Q: What does Stillinger-Weber (force field) give for Hg5Zn3S7Se (No. 156) ((11-20) biaxial strain, ε = -0.5%)?
A: The atomic volume is 23 A^3/atom.

Q: What does PBE give for ordered TiSi0.5Ge1.5 (No. 156)?
A: The atomic volume is 24 A^3/atom.

Task: estimate the PET-OMat-S (machine-learned potential) result for K6SbPTe8 (No. 38).
Answer: atomic volume 40 A^3/atom

Q: What does PBEsol give for PdNi3Ge4 (Pm) (at 5 GPa)?
A: The atomic volume is 13 A^3/atom.

Q: What does r²SCAN+D4 give for antimony(III) bromide (SbBr3) (No. 12) (under uniaxial strain of -2.4% in the [100] direction)?
A: The atomic volume is 34 A^3/atom.
Experiment gives unstrained SbBr3 (P212121) a volume of 34.39 Å³/atom (diffraction).

Q: What does LDA give for PbZnTe2 (R-3m) (at 3 GPa)?
A: The atomic volume is 26 A^3/atom.

Q: What does r²SCAN give for Sr2BiTaO6 (No. 25) (under 6 GPa pressure)?
A: The atomic volume is 16 A^3/atom.

Q: What does PBEsol give for Ti2MoN3 (P-3m1) (at 4.5 GPa)?
A: The atomic volume is 9 A^3/atom.

Task: estimate the GFN1-xTB (tight binding) result for 2H-tungsten(IV) selenide (No. 194) ((0001) biaxial strain, ε = -0.5%).
Answer: atomic volume 19 A^3/atom
Experimentally, unstrained WSe2 (P63/mmc) has a volume of 20.15 Å³/atom (diffraction).

Q: What does GFN1-xTB (tight binding) give for wurtzite GaN (P63mc)?
A: The atomic volume is 13 A^3/atom.
In the lab, GaN (P63mc) shows a volume of 11.52 Å³/atom (diffraction).

Q: What does rev-vdW-DF2 give for KSn2SbF2 (P-6m2) (at 2 GPa)?
A: The atomic volume is 24 A^3/atom.

Task: estimate the MACE-MPA-0 (machine-learned potential) result for PrMnCo (No. 46) ((001) biaxial strain, ε = -1.2%) (remark: doubtful: it relaxed to a cell whose proportions differ from the given one's by over 8%).
Answer: atomic volume 18 A^3/atom

Q: What does PBE give for YGa2Al3N6 (No. 156) ((11-20) biaxial strain, ε = +2%)?
A: The atomic volume is 13 A^3/atom.

Q: What does PBEsol give for ordered ZnS0.2Se0.8 (No. 160) ((0001) biaxial strain, ε = +0.5%)?
A: The atomic volume is 22 A^3/atom.

Q: What does r²SCAN give for Fe3TeO6 (No. 146)?
A: The atomic volume is 11 A^3/atom.

Q: What does PBEsol give for Ge2Bi2Se2Te3 (No. 8)?
A: The atomic volume is 29 A^3/atom.

Task: estimate the r²SCAN result for In3AlGa2P6 (No. 157).
Answer: atomic volume 23 A^3/atom

Task: estimate the r²SCAN result for Hf2CTa (No. 44).
Answer: atomic volume 17 A^3/atom

Q: What does PBE+U give for Li2Y2Mn3O10 (No. 139)?
A: The atomic volume is 11 A^3/atom.

Task: estimate the r²SCAN result for Ge5Si9 (No. 5) ((001) biaxial strain, ε = -0.8%).
Answer: atomic volume 21 A^3/atom

Task: estimate the PBEsol result for cadmium osmate (Cd2Os2O7) (No. 227) (under uniaxial strain of -1% in the [111] direction).
Answer: atomic volume 12 A^3/atom

Q: What does r²SCAN give for PbSi2CGe2 (No. 44)?
A: The atomic volume is 20 A^3/atom.

Task: estimate the PBEsol result for paraelectric lithium metaniobate (No. 167) ((11-20) biaxial strain, ε = -1%).
Answer: atomic volume 10 A^3/atom
In the lab, unstrained LiNbO3 (R-3c) shows a volume of 10.29 Å³/atom (diffraction).

Q: What does PBEsol give for ordered Sn0.1Si0.4Ge0.5 (No. 82) (under uniaxial strain of +0.8% in the [001] direction)?
A: The atomic volume is 23 A^3/atom.